{"compound": "AlInMgSc", "space_group": "Pmmm", "method": "DFT-PBEsol", "volume [Å³ per atom]": 20}
{"compound": "CO2", "space_group": "Pa-3", "method": "r2SCAN+D3(BJ)", "volume [Å³ per atom]": 14, "measured": "volume = 14.82 Å³/atom (150 K, diffraction)"}
{"compound": "Mg3Pb3SSe5", "space_group": "P3m1", "method": "vdW-DF2", "volume [Å³ per atom]": 27}
{"compound": "AuO6ScSr2", "space_group": "Fm-3m", "system": "under 3 GPa", "method": "DFT-PBEsol", "volume [Å³ per atom]": 12}
{"compound": "ordered Sc0.4In0.4Al0.2N", "space_group": "R-3m", "system": "25% unlike-species pairs, R-3m ordering", "method": "DFT-PBEsol", "volume [Å³ per atom]": 11}
{"compound": "rocksalt CTa", "space_group": "Fm-3m", "method": "DFT-r2SCAN", "volume [Å³ per atom]": 11, "measured": "volume = 11.04 Å³/atom (diffraction)"}
{"compound": "GePd7", "space_group": "Fm-3m", "method": "PET-OMat-S (machine-learned potential)", "volume [Å³ per atom]": 15}
{"compound": "Kr", "space_group": "P6_3/mmc", "method": "r2SCAN+D3(BJ)", "volume [Å³ per atom]": 46}
{"compound": "NbCoAl5", "space_group": "P4/mmm", "method": "PET-OMat-S (machine-learned potential)", "volume [Å³ per atom]": 16}
{"compound": "Co2InZr", "space_group": "Fm-3m", "method": "DFT-r2SCAN", "volume [Å³ per atom]": 15}
{"compound": "Ti8SnGeN4O2", "space_group": "Imm2", "system": "-1.2% biaxial strain in the (001) plane", "method": "DFT-r2SCAN", "volume [Å³ per atom]": 11}
{"compound": "GeIr", "space_group": "P2_13", "method": "MACE-MPA-0 (machine-learned potential)", "volume [Å³ per atom]": 15, "measured": "GeIr (Pnma): volume = 15.37 Å³/atom (diffraction)"}